Calculations on an Y₅AuTe₄(001) slab in I4/m with DFT-r2SCAN yield a work function of 3.18 eV.

Calculations on a CaIrO3-type magnesium metagermanate(001) slab (atoms: as cut) with band alignment in G0W0 (on r2SCAN's bands) (remark: from the mean of two faces 2.4 eV apart) yield an ionisation energy by G0W0 of 7.34 eV and an electron affinity by G0W0 of 1.69 eV.

Calculations on the titanium tin oxide TiSn<sub>4</sub>O<sub>10</sub> in P-1 with an optimally tuned hybrid (PBE-based, with a spin-orbit correction) yield a computed excess of the least direct gap over the band gap, by the optimally tuned hybrid of 0.00 eV.

Calculations on Sc3SiS2 in Cmcm with DFT-r2SCAN yield a formation energy of -1.70 eV/atom.

With DFT-r2SCAN, we obtain for the (11-22) surface of ZrPtGa in P-62c an adsorption energy of H by r2SCAN of -0.83 eV, an adsorption energy of S by r2SCAN of -2.765 eV and an adsorption energy of H less that of S by r2SCAN of 1.94 eV.

With r2SCAN+rVV10, we obtain for a Cu<sub>2</sub>CdGeTe<sub>3</sub>Se(001) slab in Cm (remark: may be polar) a surface energy of 0.90 J/m2.

Calculations on Sc2Mo in P4/nmm with DFT-r2SCAN yield a formation energy of 0.04 eV/atom.

With HSE06, as a correction to r2SCAN+rVV10, we obtain for the (11-1) surface of Cu2Ga2Te3Se in C2 an ionisation energy by HSE06 of 5.24 eV and an electron affinity by HSE06 at the most stable face of 3.73 eV.

Calculations on the (001) surface of Co3Pb5Si in C2/m with DFT-r2SCAN (remark: perhaps lowered by a distortion) yield a surface energy of 0.64 J/m2.

With r2SCAN+rVV10, we obtain for a (001) slab of silver bismuth telluride Ag<sub>3</sub>BiTe<sub>4</sub> in C2/m a surface energy of 0.35 J/m2.

Calculations on an alpha2-Ti<sub>3</sub>Ga(30-31) slab with DFT-r2SCAN yield a work function of 4.09 eV.

With r2SCAN+rVV10, we obtain for the lithium copper germanide Li<sub>5</sub>Cu<sub>2</sub>Ge<sub>2</sub> in P-3m1 a volume of 13.6 Å³/atom.

With DFT-r2SCAN, we obtain for SrGe(PO<sub>4</sub>)<sub>2</sub> in C2/c a bulk modulus of 86 GPa.

Calculations on intermetallic Sr<sub>3</sub>RhSn<sub>3</sub> in C2/m with DFT-r2SCAN yield a shear modulus of 22 GPa and a Young's modulus of 57 GPa.

Calculations on the magnesium indium tantalum oxide Mg<sub>2</sub>InTaO<sub>6</sub> in R3 with DFT-HSE06 yield a computed least direct gap of 5.67 eV and a computed band gap with spin-orbit coupling of 5.51 eV.

With the study of a defect (r2SCAN+rVV10, against HSE06's band edges), we obtain for a substitutional Li impurity at the Cd site (LiCd) in cadmium zinc telluride Cd<sub>2</sub>ZnTe<sub>3</sub> in Cc a defect's formation energy in mid-gap, under the growth that favours it of 0.06 eV and a defect's formation energy in mid-gap on its cheapest site, under the growth that favours it of 0.06 eV.

Calculations on Zr<sub>8</sub>Ge<sub>7</sub>SiO<sub>32</sub> in I-4 with DFT-HSE06 yield a computed band gap of 5.84 eV.

Calculations on Li2Mo3S4 in P1 with r2SCAN+rVV10 yield a formation energy of -1.08 eV/atom.

Calculations on Ag2BeSnSe4 in I-42m with DFT-r2SCAN yield an energy of the cheapest swap of two unlike atoms of 0.57 eV.

Calculations on an intermetallic TiNbGa(11-20) slab in P6<sub>3</sub>/mmc with DFT-r2SCAN yield an adsorption energy of F by r2SCAN of -2.546 eV.

Calculations on the lanthanum iridium selenide La<sub>5</sub>IrSe<sub>4</sub> in I4/m with DFT-r2SCAN yield a density of 6.96 g/cm³, an energy above competing phases of 10 meV/atom, a cohesive energy of 5.66 eV/atom and a states at Fermi level of 0.88 per eV per atom.

Calculations on Mg<sub>7</sub>ReO<sub>6</sub>(O<sub>2</sub>)<sub>5</sub> in P1 with PBE0 yield a computed band gap of 2.03 eV.

Calculations on a (121) slab of niobium vanadium silicide Nb<sub>4</sub>V<sub>2</sub>Si<sub>5</sub> in Ibam with DFT-r2SCAN yield a surface energy of 2.38 J/m2.

Calculations on a double perovskite Ba<sub>2</sub>NiMoO<sub>6</sub>(110) slab with r2SCAN+U yield an ionization energy of 5.70 eV.

Calculations on the bismuth nickel oxide BiNiO<sub>4</sub> in I4<sub>1</sub>md with r2SCAN+U yield a density of 7.82 g/cm³ and an energy above competing phases of 97 meV/atom.

With an optimally tuned hybrid with spin-orbit coupling, we obtain for Zn<sub>2</sub>SnGeN<sub>4</sub> in Pmn2<sub>1</sub> a computed band gap of 2.05 eV.

Calculations on the (11-21) surface of YMgAu in P-62m with DFT-r2SCAN (remark: on the MgAu side of (11−21), next to Mg and Y) yield an energy of CH4's fragments side by side in r2SCAN of -1.18 eV.

With band alignment (HSE06, as a correction to r2SCAN+rVV10), we obtain for a (010) slab of potassium lithium aluminum phosphide K<sub>2</sub>LiAlP<sub>2</sub> in Ibam a margin for making hydrogen at pH 7 by HSE06 of 4.85 eV, a margin for making oxygen at pH 7 by HSE06 of -3.26 eV and a limiting margin for splitting neutral water by HSE06 at the most stable face of -3.26 eV.

Calculations on the magnesium vanadium oxide MgV<sub>2</sub>O<sub>5</sub> in Cmcm with DFT-HSE06 yield a computed least direct gap of 3.87 eV.

With the study of adsorption in HSE06+D4 (starting from r2SCAN's structures), we obtain for an intermetallic TbIrGa<sub>3</sub>(110) slab in Pm-3m an adsorption energy of S by HSE06+D4 of -2.49 eV.

With r2SCAN+rVV10, we obtain for a high-temperature hexagonal barium aluminum oxide(0001) slab (remark: from the mean of two faces 1.0 eV apart; about 0.4 eV more on a face of like energy) a semilocal electron affinity of 1.46 eV and a semilocal ionisation energy of 5.89 eV.

With r2SCAN+D4, we obtain for copper a volume of 11.3 Å³/atom. Experimentally, it has a volume of 11.50 Å³/atom (diffraction).